Simulation summary

Crystal & Symmetry & Case & Functional & Remark & Result & measured \\
\hline
Cd₂GeO₄ & I4/mmm, tetragonal & at the lattice parameters of Pb₂GeO₄ & LDA & - & reflectivity R(λ = 589 nm) 22.12 %; index of refraction at 589 nm 2.567; k at 589 nm 0.678; index of refraction at 193 nm 2.093; k at 193 nm 1.048 & - \\
Al₅Ni₂Co₂Rh & P4/mmm, tetragonal & - & HSE06 & without LO-TO splitting & top zone-centre optical mode 435 cm-1 & - \\
Ni₃Ta & P6₃/mmc, hexagonal & - & SevenNet-0 (machine-learned potential) & - & incompressibility 230 GPa & - \\
C₃H₅N₃O₄ & Cc, monoclinic & under 3 GPa & r2SCAN+D3(BJ) & - & frequency of the lowest Γ-point optical mode (negative values denote imaginary frequencies) 71.63 cm-1 & - \\
Nb7Ni & R-3m & +0.5% uniaxial strain along [11-20] & HSE06 & - & average volume per atom 17.0 Å³ per atom & - \\
BiTeSe₃ & P2₁/m, monoclinic & under 1.5 GPa & r2SCAN & - & lattice parameter a 6.794 angstrom; lattice parameter b 4.337 angstrom; c 10.46 angstrom; volumetric mass density 6.264 g cm⁻³; mean NN distance 2.724 angstrom; shortest bond length from Se to its first coordination sphere 2.475 angstrom & - \\
In₂Ti₅N₃ & R3̄m, rhombohedral & - & PBEsol & - & average volume per atom 13.1 Å³ per atom & - \\
Mn₂P₂O₇ & P2₁/c, monoclinic & - & PBEsol+U & - & mh* (harmonic average over directions) 1.345 mₑ; largest local spin magnetic moment μ_spin 4.708 μB & - \\
ordered In₀.₈Ga₀.₂Sb₀.₈As₀.₂ & I4̄m2, tetragonal & - & r2SCAN & - & second-order elastic constant C44 32.04 GPa; isotropic Poisson ratio (VRH) 0.281; Vickers hardness predicted by an empirical model 3.759 GPa; polycrystalline longitudinal sound velocity 3.832 km/s; transverse sound velocity vt of the polycrystalline aggregate 2.116 km/s; Debye characteristic temperature from elastic data 219.8 K & - \\
PdCoAu6 & I4/mmm & - & PBEsol & - & volumetric mass density 17.53 g cm⁻³; mean NN distance 2.764 angstrom; lattice parameter a 3.992 angstrom; c 16.01 angstrom; average nearest-neighbor distance at the 12-coordinate Co site 2.770 angstrom & - \\
Au₂MnMg & Fm3̄m, cubic & - & SevenNet-l3i5 (machine-learned potential) & - & shear modulus (VRH average) 17.44 GPa; E_Hill 49.62 GPa; second-order elastic constant C11 117.5 GPa; second-order elastic constant C12 101.1 GPa; second-order elastic constant C44 28.76 GPa; isotropic Poisson ratio (VRH) 0.422 & - \\
Zn₃SeTe₂ & C222, orthorhombic & +1.5% biaxial (001) strain at constant perpendicular cell length & HLE17 & - & conduction-band effective mass 0.08 mₑ & - \\
C₆H₁₀Cl₄N₄Pt & P1̄, triclinic & - & PET-OMat-S+D3(BJ) (machine-learned potential) & - & average volume per atom 12.4 Å³ per atom & volume = 12.77 Å³/atom (293 K, diffraction) \\
TaLi₇O₆ & R3, rhombohedral & (101̄0)-plane biaxial strain: +0.5% & GLLB-SC & doubtful & conduction-band effective mass 3.85 mₑ & - \\
B2 FeCo & - & +4.5% biaxial (110) strain at constant perpendicular cell length & HSEsol & - & magnetic moment 2.50 μB/atom & unstrained FeCo (Pm-3m): saturation moment per atom = 2.5 μB (0 K) \\
In4GaScN6 & Pmm2 & - & r2SCAN & - & conduction-band effective mass 0.14 mₑ & - \\
Sn2BiSbSe5 & Cmc21 & - & LDA & doubtful: it includes the strain energy of another functional's geometry & formation enthalpy -0.27 eV per atom & - \\
K2TiBr6 & I4/m & - & LDA & - & calculated E_gap 1.40 eV & - \\
ordered Mg₀.₅Cd₀.₅CuTe₂ & I4̄m2, tetragonal & - & MACE-MPA-0 (machine-learned potential) & - & average volume per atom 24.7 Å³ per atom & - \\
TaNbV2C3 & R3m & - & RPA@r2SCAN & - & formation enthalpy -0.52 eV per atom & - \\
SnGe & C2/m & -3.6% biaxial strain in the (010) plane, other dimensions held & PBEsol & - & mean density of states in a window of roughly ±0.2 eV centred on EF 0.387 states/eV per atom; total energy per atom referenced to zero strain 35.01 meV atom⁻¹; ⟨σ∥⟩ (tension positive) -7.636 GPa & - \\
Al₃Pd₂U & P6/mmm, hexagonal & - & PBEsol & not the ground state & lattice parameter a 5.314 angstrom; c 4.186 angstrom; volumetric mass density 8.627 g cm⁻³; mean NN distance 2.674 angstrom & a = 5.369, c = 4.19 Å (295 K, neutron powder diffraction) \\
Co₄Ti₃ & I4/mmm, tetragonal & - & PBEsol & - & incompressibility 170 GPa & - \\
Pt2Co3Ni2Al7 & P2/m & +4.5% shear strain between [010] and [100] & PBEsol & - & magnetic moment 0.11 μB/atom & - \\
TaTl₂CsSe₄ & I4̄2m, tetragonal & - & PET-OMat-S (machine-learned potential) & - & average volume per atom 36.5 Å³ per atom & - \\
rock-salt PbTe & - & - & PBEsol & - & isotropic Poisson ratio (VRH) 0.247; polycrystalline longitudinal sound velocity 3.127 km/s; transverse sound velocity vt of the polycrystalline aggregate 1.812 km/s; Debye characteristic temperature from elastic data 185.8 K & Poisson's ratio = 0.256 (isotropic average of measured elastic constants), longitudinal speed of sound = 2900 m/s (NaCl type), transverse speed of sound = 1610 m/s (rock-salt, ultrasonic), Debye temperature = 136 K (from elastic constants, ultrasonic wave velocity) \\
AgCa₂SbS₄ & Imma, orthorhombic & Imma-ordered, unlike-pair fraction 46% & r2SCAN & - & formation enthalpy -1.25 eV per atom & - \\
Sc8AsPBi6 & Immm & -1% biaxial strain in the (100) plane & SevenNet-l3i5 (machine-learned potential) & - & average volume per atom 25.4 Å³ per atom & - \\
SnFeLaSrO₆ & Pc, monoclinic & - & PBEsol+DMFT & not the ground state & calculated E_gap 3.93 eV & - \\
Sn₂YLaSb₂O₁₂ & P31m, trigonal & (0001)-plane biaxial strain: +0.75% & PET-MAD-S 1.6 (machine-learned potential) & - & average volume per atom 14.0 Å³ per atom & - \\
Hf2Nb3AlN6 & Amm2 & - & SevenNet-0 (machine-learned potential) & - & formation enthalpy -1.20 eV per atom & - \\
VNb₆ & R3̄, rhombohedral & (0001)-plane biaxial strain: +1.5% & GFN1-xTB (tight binding) & - & total energy per atom referenced to zero strain 6.704 meV atom⁻¹; ⟨σ∥⟩ (tension positive) 3.107 GPa & - \\